First-principles data

Crystal  Symmetry  System  Method  net spin moment [Bohr magnetons per atom]  experiment
Co1 Li1 Na1 S2  Cm  -  HSE06 hybrid DFT  0.0  -
Cl2 F2 K1 Ti1  P4/mmm  -  DFT-LDA  0.2  -
Al2 Co1 Ni1  P4/mmm  -  DFT (PBEsol)  0.1  -
C14H8Fe2N6O4S4  P-1  under 4 GPa pressure  LDA+U  0.1  -
Ag1 Co1 Cu4 Sn2  Pmm2  -2% (010) biaxial strain  r2SCAN meta-GGA  0.2  -
Hg3 Mn1 Se4  P-43m  +0.5% (111) biaxial strain  AM05+SOC  0.6  -
Co3 Ni5  P4/mmm  fixed Co3Cu5 cell  HSE06 hybrid DFT  1.2  -
Ga4 Mn3 Pd1 Y2  P-4m2  -  DFT (PBEsol)  0.9  -
CrZnO2  R-3m  -  DFT (PBEsol)  0.6  -
Rh2 Si2 U1  Fmmm  -  PBEsol+SOC  0.0  -
Fe3Co2Pt6Ni  Amm2  at 3 GPa  DFT (PBEsol)  1.3  -
TiVSn2S8  P-3m1  -  rVV10  0.1  -
FeRh2Al  P4/mmm  -  DFT (PBEsol)  1.0  -
Hf1 Mo1 O8 Ti1 Zr1  P222  -0.8% uniaxial strain parallel to [010]  r²SCAN+D3(BJ)  0.2  -
Co3PtPd3Al  C2/c  -  HSE06 hybrid DFT  0.8  -
Co4 Fe4 Ni1 Pt1  Amm2  under 15 GPa pressure  PBEsol+SOC  1.5  -
CrFe2AuN  P4/mmm  -  LAK  1.9  -
Fe3 Rh1 Ta4  P4/mmm  +2.25% [100]/[001] shear strain  r2SCAN meta-GGA  0.5  -
Fe1 Ni3  Pmmn  -2% (001) biaxial strain  HSE06 hybrid DFT  1.4  unstrained Fe1 Ni3 (Pm-3m): saturation moment per atom = 1.183 μB (magnetic induction)
URhAl  P-62m  +0.75% uniaxial strain along [0001]  DFT (PBEsol)  0.6  unstrained URhAl (P-62m): saturation moment per atom = 0.35 μB (single crystal, 2 K, SQUID magnetometry)
Hg1 Mn1 Zn3 Zr1  R3m  +2.4% strain along [0001], no Poisson relaxation  DFT (PBEsol)  0.2  -
Co1 Mg1 Mn1 Pt1  P42/mmc  -  DFT (PBEsol)  1.0  -
Fe3 N8  R-3m  uud spin arrangement  WC  0.1  -
Mo1 Se2  Pa-3  -  HSE06 hybrid DFT  0.7  -
Mn1 Ni7  Fm-3m  -  DFT-LDA  0.9  -
Mn1 O1  Cm  under 2 GPa pressure  r2SCAN meta-GGA  0.0  -
CdGd3O  R-3m  -3% uniaxial strain along [0001], other dimensions held  HISS  0.0  -
Co5 Nb1 Ni1 Ti1  Pmm2  fixed TiNbCo5Al cell  DFT (PBEsol)  0.4  -
Cl4 Os1  Cmmm  -  DFT-LDA  0.0  -
F6 Ni1 Sn2  P-3  ferromagnetic  HSE06 hybrid DFT  0.2  -
WC-type VC  -  -  WC  0.2  -
Cu1 Ga2 Mn1  P4/mmm  -  DFT (PBEsol)  0.6  -